First-principles data

compound & symmetry & theory & theoretical E$_{gap}$ [eV] & experiment \\
\hline
TiLa$_{3}$Sb$_{5}$ & P6$_{3}$/mcm & r²SCAN+rVV10 & 0.00 & - \\
ScTlF$_{4}$ & C2/c & HSE06 hybrid DFT & 5.41 & - \\
WOCl$_{3}$ (tungsten oxytrichloride) & P4$_{2}$/mnm & HSE06 hybrid DFT & 1.08 & - \\
RhNi$_{3}$Y$_{2}$ & R$\bar{3}$m & r2SCAN meta-GGA & 0.00 & - \\
BeSiN2 & Cm & HSE06 hybrid DFT & 5.37 & - \\
Co$_{3}$YSi$_{2}$ & P6/mmm & DFT (PBE) & 0.00 & - \\
BaSiB$_{2}$O$_{6}$ & P2$_{1}$/c & G0W0 with spin-orbit coupling & 8.44 & - \\
GaLuO$_{3}$ & C2/m & HSE06 hybrid DFT & 4.67 & - \\
O1-cobalt dioxide & - & r2SCAN meta-GGA & 0.33 & - \\
FeCs$_{4}$S$_{2}$I$_{2}$ & Immm & r²SCAN+rVV10 & 1.87 & - \\
PtCoS$_{2}$Br$_{2}$ & R$\bar{3}$m & r²SCAN+rVV10 & 1.05 & - \\
ThLi$_{2}$O$_{3}$ & Cmmm & HSE06 hybrid DFT & 4.99 & - \\
cadmium(II) sulfate & P6_222 & HSE06 hybrid DFT & 5.43 & - \\
Tl2CoPdF6 & P4/mmm & r²SCANh & 2.62 & - \\
K2PdI2Br4 & C2/m & HSE06 hybrid DFT & 0.94 & - \\
HgAuCs & I$\bar{4}$2m & r2SCAN meta-GGA & 0.00 & - \\
GaIr$_{3}$Gd$_{2}$ & R$\bar{3}$m & DFT (PBE) & 0.00 & - \\
WBS & P$\bar{3}$m1 & r²SCAN+rVV10 & 0.00 & - \\
RbAlI4 & P42/nmc & HSE06 hybrid DFT & 3.90 & - \\
chalcopyrite copper aluminum disulfide & - & HSE06 hybrid DFT & 3.15 & band gap 3.49 eV (300 K, optical) \\
Ni$_{4}$LaSi$_{4}$ & Cmcm & r2SCAN meta-GGA & 0.00 & - \\
Ir$_{2}$W & Cmcm & r2SCAN meta-GGA & 0.00 & - \\
TaBi$_{4}$O$_{8}$Cl & P4/mmm & GW (G₀W₀@HSE06) & 2.84 & - \\
cesium hexachloroiridate & I4/mmm & r2SCAN meta-GGA & 0.15 & - \\
Sr$_{2}$CuO$_{3}$ (distrontium cuprate) & Immm & r²SCAN+rVV10 & 1.14 & optical gap 1.5 eV (roughly, the absorption edge, at an unstated temperature) \\
Au$_{2}$SrF$_{8}$ & I4/m & r2SCAN meta-GGA & 2.69 & - \\
Cd$_{4}$AuPd$_{3}$ & P4/mmm & r2SCAN meta-GGA & 0.00 & - \\
Mo$_{3}$Ti$_{3}$Ge$_{2}$C & P$\bar{6}$2m & r2SCAN meta-GGA & 0.00 & - \\
Ru$_{2}$BaO$_{6}$ & P$\bar{3}$1m & r²SCAN+rVV10 & 0.89 & - \\
AcCs$_{2}$Br$_{5}$ & C2/c & r²SCAN+rVV10 & 4.70 & - \\
LiOH·H$_{2}$O & C2/m & HSE06+D3 & 6.82 & - \\
LiNa$_{2}$AsS$_{4}$ & I$\bar{4}$2m & HSE06 hybrid DFT & 3.00 & - \\